rhombohedral Gd2MgMnO6 in R-3, No. 148 by r2SCAN+U -> cell volume per atom 11.0 Å^3/atom
mäkinenite (nickel selenide) by PBE -> cell volume per atom 16.1 Å^3/atom; vs expt.: NiSe (P63/mmc): volume = 15.55 Å³/atom (diffraction)
α-gallium germanium telluride by PBE -> cell volume per atom 31.0 Å^3/atom
TaMoN2 in Pmmn by r²SCAN -> cell volume per atom 10.4 Å^3/atom
tetragonal Mn2TlAsTe in I4mm, No. 107 by r2SCANh -> cell volume per atom 27.0 Å^3/atom
triclinic PH3S in P-1, No. 2 by r2SCAN+D4 -> cell volume per atom 14.8 Å^3/atom
orthorhombic silver hydrosulfide (AgSH) in Ama2, No. 40 by r²SCAN -> cell volume per atom 17.8 Å^3/atom
orthorhombic SmZn3 in Pnma, No. 62 by PBE -> cell volume per atom 19.2 Å^3/atom
CdI2-type zirconium disulfide by PBE -> cell volume per atom 26.5 Å^3/atom
YMgPt2 in Fm-3m by r²SCAN -> cell volume per atom 18.7 Å^3/atom
orthorhombic Fe2(PO4)F3 in Ima2, No. 46 by PBE -> cell volume per atom 16.5 Å^3/atom
Cu2ZnTcO6 in P-1 by r²SCAN -> cell volume per atom 10.6 Å^3/atom